Computed values

DFT-LDA run on B2 YZn finished: density of states within about 0.2 eV of the Fermi level = 1.170 states/eV per atom, mean Fermi velocity = 2.863 10⁵ m/s
r²SCAN+rVV10 run on Y2B [R-3m] finished: density of states within about 0.2 eV of the Fermi level = 1.756 states/eV per atom, mean Fermi velocity = 1.591 10⁵ m/s
WC run on IrRhPt2 [P3m1] finished: density of states within about 0.2 eV of the Fermi level = 1.430 states/eV per atom, mean Fermi velocity = 3.494 10⁵ m/s
DFT (PBEsol) run on hcp Sc [P63/mmc], -4.5% uniaxial strain along [0001] finished: density of states within about 0.2 eV of the Fermi level = 1.730 states/eV per atom, mean Fermi velocity = 2.766 10⁵ m/s, Drude plasma energy (mean over directions) = 4.236 eV, Drude plasma energy (in the basal plane) = 3.454 eV, Drude plasma energy (along c) = 5.473 eV, resistivity times mean free path, ρλ (mean over directions) = 8.480 10⁻¹⁶ Ω m²
DFT-LDA run on D022 vanadium trialuminide, -2.4% uniaxial strain along [110] (remark: doubtful) finished: density of states within about 0.2 eV of the Fermi level = 0.205 states/eV per atom
r2SCAN meta-GGA run on MoCoCu2 [P4mm, tetragonal] finished: density of states within about 0.2 eV of the Fermi level = 0.686 states/eV per atom, mean Fermi velocity = 3.363 10⁵ m/s, Drude plasma energy (mean over directions) = 5.074 eV, Drude plasma energy (in the basal plane) = 5.679 eV, Drude plasma energy (along c) = 3.568 eV, resistivity times mean free path, ρλ (mean over directions) = 10.05 10⁻¹⁶ Ω m²
DFT-LDA run on Ga2Cu [P-3m1, trigonal], on the lattice of Al2Cu finished: density of states within about 0.2 eV of the Fermi level = 0.281 states/eV per atom, mean Fermi velocity = 10.69 10⁵ m/s
TPSS run on HfZrTi2N4 [P4/mmm, tetragonal] finished: density of states within about 0.2 eV of the Fermi level = 0.411 states/eV per atom
DFT (PBE) run on Hf2TaC2N [P-3m1] finished: density of states within about 0.2 eV of the Fermi level = 0.248 states/eV per atom
optB88-vdW run on SrZn5 [P6/mmm, hexagonal], on the lattice of LaZn5 finished: density of states within about 0.2 eV of the Fermi level = 0.381 states/eV per atom
DFT-LDA run on tetragonal zirconium dihydride finished: density of states within about 0.2 eV of the Fermi level = 0.189 states/eV per atom, mean Fermi velocity = 4.582 10⁵ m/s
DFT (PBEsol) run on TiCuAl4 [I4/mmm, tetragonal] finished: density of states within about 0.2 eV of the Fermi level = 0.886 states/eV per atom, shear modulus (Hill average) = 44.13 GPa, Young's modulus (Hill average) = 112.4 GPa, Drude plasma energy (mean over directions) = 4.139 eV, Drude plasma energy (in the basal plane) = 3.707 eV, Drude plasma energy (along c) = 4.890 eV
DFT (PBE) run on WMoRhAl5 [P4/mmm, tetragonal] finished: density of states within about 0.2 eV of the Fermi level = 0.738 states/eV per atom
DFT (PBEsol) run on MAX-phase Ti2CGe, at 9 GPa (remark: doubtful) finished: density of states within about 0.2 eV of the Fermi level = 0.365 states/eV per atom
DFT (PBEsol) run on dibarium nitride [R-3m, rhombohedral], +3% biaxial strain in the (0001) plane, other dimensions held finished: density of states within about 0.2 eV of the Fermi level = 0.634 states/eV per atom, mean Fermi velocity = 2.767 10⁵ m/s, Drude plasma energy (mean over directions) = 2.102 eV, Drude plasma energy (in the basal plane) = 2.487 eV, Drude plasma energy (along c) = 0.942 eV, resistivity times mean free path, ρλ (mean over directions) = 32.99 10⁻¹⁶ Ω m²
PBEsol+D3(BJ) run on AuAg2Sn [P-3m1, trigonal] finished: density of states within about 0.2 eV of the Fermi level = 0.286 states/eV per atom, mean Fermi velocity = 11.53 10⁵ m/s
WC run on RhIn3 [Pm-3m] (remark: doubtful) finished: density of states within about 0.2 eV of the Fermi level = 0.665 states/eV per atom
DFT-LDA run on bcc tantalum finished: density of states within about 0.2 eV of the Fermi level = 1.274 states/eV per atom, mean Fermi velocity = 6.366 10⁵ m/s, Drude plasma energy (mean over directions) = 9.439 eV, resistivity times mean free path, ρλ (mean over directions) = 3.982 10⁻¹⁶ Ω m² [experiment: plasma energy 7.2 eV (295 K, Drude fit)]
DFT (PBE) run on Heusler LiPd2Ge [Fm-3m], -3% uniaxial strain along [001], other dimensions held finished: density of states within about 0.2 eV of the Fermi level = 0.461 states/eV per atom, mean Fermi velocity = 6.875 10⁵ m/s, energy relative to the unstrained cell = 5.387 meV/atom, uniaxial stress, positive in tension = -4.116 GPa
DFT (PBEsol) run on CuAl2-type Ta2Ni [I4/mcm], on the lattice of Ta2Si finished: density of states within about 0.2 eV of the Fermi level = 1.103 states/eV per atom, Drude plasma energy (mean over directions) = 3.676 eV, Drude plasma energy (in the basal plane) = 3.584 eV, Drude plasma energy (along c) = 3.854 eV, resistivity times mean free path, ρλ (mean over directions) = 11.20 10⁻¹⁶ Ω m², resistivity times mean free path, ρλ (in the basal plane) = 11.69 10⁻¹⁶ Ω m²
r2SCAN meta-GGA run on L10 titanium aluminide finished: density of states within about 0.2 eV of the Fermi level = 0.780 states/eV per atom, mean Fermi velocity = 4.153 10⁵ m/s, Drude plasma energy (mean over directions) = 4.991 eV, Drude plasma energy (in the basal plane) = 5.176 eV, Drude plasma energy (along c) = 4.599 eV, resistivity times mean free path, ρλ (mean over directions) = 9.138 10⁻¹⁶ Ω m²
r2SCAN meta-GGA run on MoSiC2 [P-4m2, tetragonal] finished: density of states within about 0.2 eV of the Fermi level = 0.506 states/eV per atom
r2SCAN meta-GGA run on Mo [Im-3m], at 10 GPa finished: density of states within about 0.2 eV of the Fermi level = 0.558 states/eV per atom, mean Fermi velocity = 8.539 10⁵ m/s, Drude plasma energy (mean over directions) = 9.044 eV, resistivity times mean free path, ρλ (mean over directions) = 5.942 10⁻¹⁶ Ω m² [experiment: Mo (Im-3m): product of resistivity and mean free path 7.7 10⁻¹⁶ Ω m² (film, 295 K, by Fuchs' model, Fuchs-Sondheimer fit of resistivity against thickness); Mo (Im-3m) at ambient pressure: plasma energy 7.5 eV]
DFT (PBEsol) run on CdO [Fm-3m], at 8 GPa (remark: doubtful) finished: density of states within about 0.2 eV of the Fermi level = 0.040 states/eV per atom